DFT results

* tetragonal Cu<sub>2</sub>NiO<sub>3</sub> in P4<sub>2</sub>/mmc, #131, +2.4% [110] uniaxial strain: DFT (PBE) average lateral strain -1.022 %
* AuAg9InSn in P4mm, -2% uniaxial strain along [001]: PET-OMAD-S (machine-learned potential) strain energy per atom 1.328 meV per atom, uniaxial stress (+ tensile, − compressive) -1.196 GPa
* CoPdSi2 in P21: DFT (PBE) heat of formation -0.41 eV/atom
* B20 nickel monosilicide: LDA (VWN) density of states within about 0.2 eV of the Fermi energy 0.327 states/eV per atom
* monoclinic Cd<sub>2</sub>SSe in Cm, #8: DFT (PBE) mean atomic volume 27.5 Å³/atom
* monoclinic Al<sub>5</sub>GaP<sub>6</sub> in Cm, #8: DFT (PBE) (remark: doubtful) m<sub>e</sub>* 0.35 m_e
* monoclinic HgPb<sub>4</sub>S<sub>4</sub>Se in Cm, #8: DFT (PBEsol) heat of formation -0.44 eV/atom
* 10H-silicon carbide in P3m1, #156, under 5 GPa pressure: DFT (PBE) calculated band-gap energy 2.00 eV [measured: SiC (α, P63mc) at ambient pressure: band gap = 2.99 eV (300 K)]
* W2S3Se in Cm, -1% biaxial strain in the (100) plane: GFN1-xTB (tight binding) mean atomic volume 17.0 Å³/atom
* cubic P<sub>4</sub>TlY<sub>3</sub> in Pm-3m, #221: DFT (PBEsol) lowest zone-centre optic mode frequency (negative when imaginary) 22.98 cm^-1
* zinc-blende boron phosphide in F-43m, #216, uniaxial strain ∥ [111]: -4.5%, transverse dimensions constant: GW (G0W0 from PBE) calculated band-gap energy 1.37 eV [measured: unstrained BP (zinc blende, F-43m): band gap = 2.0 eV]
* spinel cadmium indate in Fd-3m, #227, -1% equibiaxial strain in (110): DFT (PBE) mean atomic volume 14.3 Å³/atom [measured: unstrained CdIn2O4 (Fd-3m): volume = 13.75 Å³/atom (diffraction)]
* tetragonal IrNa<sub>4</sub>O<sub>4</sub> in I4/m, #87, under 10 GPa pressure: DFT (PBEsol) a-axis length 6.792 Å, c-axis lattice parameter 4.503 Å, theoretical density 5.566 g/cm3, average nearest-neighbor distance ⟨d<sub>NN</sub>⟩ 2.048 Å, minimum first-shell distance around Na 2.237 Å, longest Na bond length in the first coordination shell 2.289 Å [measured: IrNa4O4 (tetragonal, I4/m) at ambient pressure: a = 7.184, c = 4.725 Å (300 K, powder XRD)]
* hexagonal HfN<sub>2</sub>V in P-6m2, #187, +1.2% equibiaxial strain in (0001): PW91 calculated band-gap energy 0.00 eV
* cubic barium titanate in Pm-3m, #221, uniaxial strain ∥ [110]: -3.6%, transverse dimensions constant: rigid-ion Morse (force field) strain energy per atom 17.51 meV per atom, uniaxial stress (+ tensile, − compressive) -12.69 GPa
* triclinic As<sub>2</sub>InLi<sub>3</sub>Mo<sub>2</sub>O<sub>14</sub> in P-1, #2: r2SCAN meta-GGA m<sub>e</sub>* 3.72 m_e
* trigonal CdTe<sub>2</sub>Zn in P3m1, #156: DFT (PBE) harmonic mean of the directional hole effective masses 0.180 m_e
* orthorhombic Ge<sub>3</sub>NaP<sub>3</sub> in Pmc2<sub>1</sub>, #26, -1% equibiaxial strain in (001): DFT (PBE) longest P bond length in the first coordination shell 2.419 Å, (001) out-of-plane strain 0.849 %
* trigonal Al<sub>3</sub>In<sub>2</sub>N<sub>6</sub>Sc in P3m1, #156: DFT (PBEsol) mean atomic volume 12.7 Å³/atom
* orthorhombic MoW<sub>2</sub> in Fmmm, #69, uniaxial strain ∥ [100]: +3%, transverse dimensions constant: DFT (PBEsol) density of states within about 0.2 eV of the Fermi energy 0.540 states/eV per atom
* rhombohedral AlGa<sub>2</sub>LuO<sub>6</sub> in R3, #146: DFT (PBE) harmonic mean of the directional hole effective masses 2.401 m_e, G<sub>H</sub> 80.53 GPa, Hill-averaged Young's modulus 209.6 GPa, elastic stiffness coefficient c<sub>11</sub> 328.4 GPa, elastic stiffness coefficient c<sub>12</sub> 155.0 GPa
* orthorhombic AlAsIn<sub>3</sub>P<sub>3</sub> in Amm2, #38, under 3 GPa pressure: DFT-LDA density of states within about 0.2 eV of the Fermi energy 0.495 states/eV per atom
* alpha-MgNa<sub>2</sub>Pb: DFT (PBEsol) heat of formation -0.17 eV/atom
* tetragonal zirconium monosulfide (ZrS) in P4/nmm, #129, -2.25% equibiaxial strain in (001): revPBE calculated band-gap energy 0.00 eV [measured: unstrained ZrS (NaCl type, Fm-3m): band gap = 0 eV (a metal, no gap)]